Crystal, Space group, System, Functional, Remark, Result, measured
Zr2CB, P-3m1, in the Zr2CN lattice, DFT-PBEsol, -, avg. NN distance rNN 2.289 Å; average B-site bond length (6 nearest neighbors) 2.350 Å, -
wurtzite CuI, P6_3mc, -, DFT-PBEsol, -, incompressibility 49 GPa, "CuI (F-43m): bulk modulus = 36.6 GPa (powder, high-pressure neutron diffraction)"
ScB2C2, P4/mbm, -, DFT-PBEsol, without LO-TO splitting, highest optical phonon frequency at Γ 1421 cm-1, -
SiSn, P3m1, -, DFT-PBEsol, -, calculated band gap 0.34 eV, -
cubic ReO3, Pm-3m, -, DFT-r2SCAN, doubtful, electron-phonon coupling strength λ 0.216; 300 K electron mean free path 24.37 nm, -
BNO4, I-4, -, PET-OMAD-S (machine-learned potential), -, elastic tensor component C44 125.4 GPa; ν (Hill average) 0.165; polycrystalline longitudinal sound velocity 9.318 km/s; transverse sound velocity vt of the polycrystalline aggregate 5.904 km/s; θD from elastic constants 963.3 K, -
AlBP2, P3m1, -, DFT-PBEsol, -, formation enthalpy -0.20 eV atom⁻¹, -
rock-salt ZrN, Fm-3m, +0.5% uniaxial strain along [110], DFT-PBEsol, -, V/N 11.8 Å³/atom, unstrained ZrN (Fm-3m): volume = 11.99 Å³/atom (diffraction)
hexagonal TiB2, -, at p = 4.5 GPa, DFT-r2SCAN, -, ρ0λ along c 27.45 10⁻¹⁶ Ω m², -
AgMo, P4/nmm, -, DFT (LDA), -, average DOS within approximately ±0.2 eV of the Fermi level 0.745 states/eV per atom, -
TiSnC2, P-4m2, -, DFT-PBEsol, -, elastic tensor component C13 117.3 GPa; elastic tensor component C33 199.4 GPa; elastic tensor component C44 58.25 GPa; ν (Hill average) 0.341; polycrystalline longitudinal sound velocity 6.332 km/s; transverse sound velocity vt of the polycrystalline aggregate 3.111 km/s, -
Ba2LaIrO6, R-3, -, DFT-PBEsol, -, calculated density 7.554 g cm⁻³; avg. NN distance rNN 2.163 Å; a 6.060 Å; length of lattice vector c 14.55 Å; average Ir-site bond length (6 nearest neighbors) 1.967 Å, -
hcp Hf, P63/mmc, -, DFT-PBEsol, -, θD from elastic constants 241.1 K, Debye temperature = 252 K (compiled low-temperature limit)
Ir3Pt, Pm-3m, -, DFT (LDA), doubtful: it includes the strain energy of another functional's geometry, mixing energy relative to Pt and Ir in the Fm-3m structure 95.27 meV atom⁻¹, -
TiO2-II, Pbcn, -, DFT-PBEsol, doubtful, me* 1.95 m0, "TiO2 (anatase, I41/amd): electron mass = 1 m_e (single crystal)"
CuAu-ordered GaAlAs2, P-4m2, -1.2% uniaxial strain along [001], PBE+D3(BJ), -, energy relative to the unstrained structure 0.763 meV atom⁻¹; uniaxial stress (tension positive) -0.874 GPa, -
IrCu, P-6m2, -, DFT-PBEsol, -, room-temperature resistivity 20.0 uOhm cm, -
O3-NaRhO2, -, -, GLLB-SC, doubtful, hole effective mass (harmonic mean over directions) 6.497 m0, -
AlB3N4, P-43m, [110]–[001] shear strain: +1.12%, MACE-MPA-0 (machine-learned potential), -, energy relative to the unstrained structure 0.714 meV atom⁻¹; shear stress 2.895 GPa, -
zinc-blende InP, F-43m, +1.5% biaxial strain in the (001) plane, HSE06@PBE, -, calculated direct band gap 1.146 eV, unstrained InP (F-43m): band gap = 1.35 eV (300 K)
HfMoC2, P-4m2, -, vdW-DF-cx, -, average DOS within approximately ±0.2 eV of the Fermi level 0.504 states/eV per atom; avg. Fermi velocity vF 3.882 10⁵ m/s, -
TiMoC, P3m1, -, DFT-PBEsol, doubtful: the cell is unstable against strain in DFT, elastic tensor component C11 423.5 GPa; elastic tensor component C12 160.4 GPa; elastic tensor component C13 123.1 GPa; elastic tensor component C33 415.5 GPa; elastic tensor component C44 5.96 GPa, -
Heusler ScPd2Sn, Fm-3m, -, DFT-PBEsol, -, calculated density 9.125 g cm⁻³; avg. NN distance rNN 2.813 Å; a 6.496 Å; average Sc-site bond length (8 nearest neighbors) 2.813 Å, a = 6.509 Å (powder X-ray diffraction)
Au, Fm-3m, at 1.5 GPa, DFT-PBE, -, V/N 17.7 Å³/atom, "Au (Fm-3m) at ambient pressure: volume = 16.88 Å³/atom (293 K, diffraction)"
CaAg, P4/mmm, -, DFT-PBEsol, -, V/N 24.1 Å³/atom, CaAg (Cmcm): volume = 27.05 Å³/atom (diffraction)
Au3Pb, Pm-3m, -, vdW-DF, -, V/N 22.4 Å³/atom, -
Zr2AlN MAX phase, -, -, PW91, -, average DOS within approximately ±0.2 eV of the Fermi level 0.378 states/eV per atom, -
CaMg2As2, P-3m1, biaxially strained by -0.75% in the (0001) plane, HSE06@PBE, -, calculated band gap 2.01 eV, -
rock-salt SrSe, -, [001]–[110] shear strain: +4.5%, DFT-PBEsol, -, arithmetic mean of the Voigt and Reuss shear moduli 29.14 GPa; Young's modulus (Voigt–Reuss–Hill average) 72.04 GPa; energy relative to the unstrained structure 4.026 meV atom⁻¹; shear stress 0.964 GPa; ν (Hill average) 0.236, -
c-BP, -, "+1% [111] uniaxial strain, lateral dimensions fixed", PET-OMAD-S (machine-learned potential), -, energy relative to the unstrained structure 1.260 meV atom⁻¹; uniaxial stress (tension positive) 3.540 GPa, -
stishovite (SiO2), P4_2/mnm, at p = 16 GPa, DFT (LDA), -, incompressibility 386 GPa, "SiO2 (rutile type, P42/mnm) at ambient pressure: bulk modulus = 306 GPa (single crystal, Brillouin scattering)"
CdZnSe2, P3m1, -, DFT-PBEsol, -, arithmetic mean of the Voigt and Reuss shear moduli 19.64 GPa; Young's modulus (Voigt–Reuss–Hill average) 52.82 GPa; elastic tensor component C11 80.99 GPa; elastic tensor component C12 44.19 GPa; elastic tensor component C13 38.73 GPa, -